Simulation summary

| Formula | Symmetry | System | Method | Remark | Result | measured |
|---|---|---|---|---|---|---|
| hexagonal ZnTe | P63mc, no. 186 | neutral Zn vacancy (V(Zn)) (site 2 of 2), 32-atom cell | r2SCAN | doubtful | net spin moment of the cell 0.183 μB; largest spin moment on one atom 0.030 μB | - |
| CuPt-ordered In0.5Al0.5P | R3m, no. 160 | (11-20) surface plane, 6.1 Å film | PBE | - | ionization energy 5.45 eV | - |
| orthorhombic SnGe5 | Imm2, no. 44 | (010) surface plane, 18.5 Å film, hydrogen-capped | PBE+D3(BJ) | doubtful: the gap is so narrow that the bands may be crossed or inverted | calculated band gap 0.14 eV | - |
| rhombohedral Y2Ni2BiSb | R3m, no. 160 | - | LDA | doubtful: it includes the strain energy of another functional's geometry | formation energy -0.83 eV/atom | - |
| orthorhombic ordered Ga1.5Al0.5NAs | Cmm2, no. 35 | neutral Ga-on-Al antisite defect (Ga(Al)), 32-atom cell, from the pure elements | PBEsol | - | formation energy 0.95 eV | - |
| cubic CrReO4 | P-43m, no. 215 | - | PBEsol | - | volume 13.4 Å³/atom | CrReO4 (C2/m): volume 10.23 Å³/atom (diffraction) |
| Y2CaSe4 | I41/amd | Hf substituting for Y, 1 in 8 | PBE | doubtful: the moment doesn't fit the electron count, so bands are partly filled on this k-mesh | net spin moment of the cell 0.668 μB; largest spin moment on one atom 0.219 μB | - |
| orthorhombic ordered Hf0.25Zr0.75GeSi | C222, no. 21 | - | PET-OMat-S (machine-learned potential) | - | formation energy -0.52 eV/atom | - |
| rhombohedral ordered Sc0.5In0.5N | R-3m, no. 166 | (11-20) surface plane, 11.5 Å film | LDA | - | ionization energy 4.23 eV | - |
| W2MoS3Se3 | Cm | - | rev-vdW-DF2 | doubtful | mean electron effective mass 0.58 m_e | - |
| tetragonal CaCdF4 | P4/mmm, no. 123 | Na atom occupying a Cd lattice site (Na(Cd)), 1 in 4 | PBE | - | lattice constant a 3.898 Å; lattice constant c 5.509 Å; mean distance from the doped site to its 8 nearest neighbours 2.474 Å; change in volume per atom 0.282 % | - |
| Mg2Hg2Se3Te | P3m1 | Bi substituting for Te, 1 in 4 | PBE | - | lattice constant a 4.414 Å; lattice constant c 14.55 Å; mean distance from the doped site to its 4 nearest neighbours 2.864 Å; change in volume per atom 0.554 % | - |
| cubic HgTe | F-43m, no. 216 | (110) surface plane, 6.9 Å film | PBE | - | electron affinity 3.95 eV | HgTe (F-43m): electron affinity 5.5 eV |
| tetragonal ordered ScAuSn0.5Ge0.5 | P-4m2, no. 115 | - | r2SCAN | - | formation energy -0.81 eV/atom | - |
| TiGa3 | - | slab cut parallel to the (100) plane, about 8 Å thick | PBE | - | density of states within about 0.2 eV of the Fermi level 0.725 states/eV per atom | - |
| tetragonal SrCaSnPbO6 | I-4, no. 82 | - | SCAN | doubtful: it includes the strain energy of another functional's geometry | formation energy -2.20 eV/atom | - |
| rhombohedral ordered PdTe1.75Se0.25 | R3, no. 146 | - | PBEsol | - | formation energy -0.32 eV/atom | - |
| matlockite-type SrFCl | P4/nmm | - | HSE06@PBE | - | calculated band gap 7.31 eV | - |
| trigonal Mg4AsBr3Cl2 | P31m, no. 157 | neutral Cl-on-Br antisite defect (Cl(Br)), 30-atom cell | HSE06@PBE | - | calculated widest gap near the Fermi level 3.015 eV; calculated gap between filled and empty levels 3.015 eV | - |
| wurtzite GaN | P63mc, no. 186 | Cd atom occupying a Ga lattice site (Cd(Ga)), 1 in 18 | PBEsol | - | lattice constant a 3.198 Å; lattice constant c 5.230 Å; mean distance from the doped site to its 4 nearest neighbours 2.173 Å; change in volume per atom 1.972 % | - |
| orthorhombic PtGe2 | Pnnm, no. 58 | - | PBE | - | density of states within about 0.4 eV of the Fermi level 0.358 states/eV per atom | - |
| NaSrAs | P-62m | neutral Sr vacancy, 27-atom cell | PBEsol | doubtful: the moment doesn't fit the electron count, so bands are partly filled on this k-mesh | net spin moment of the cell 0.604 μB; largest spin moment on one atom 0.045 μB | - |
| monoclinic Be3Cu | C2/m, no. 12 | (001) surface plane, 6.4 Å film | PBEsol | - | density of states within about 0.2 eV of the Fermi level 0.148 states/eV per atom | - |
| PdAu | R-3m | neutral Au vacancy, under +0.8% of biaxial strain in the (0001) plane ({111} on the underlying cubic axes), 32-atom cell, Au-rich | r2SCAN | doubtful: it includes the strain energy of another functional's geometry | formation energy 1.02 eV | - |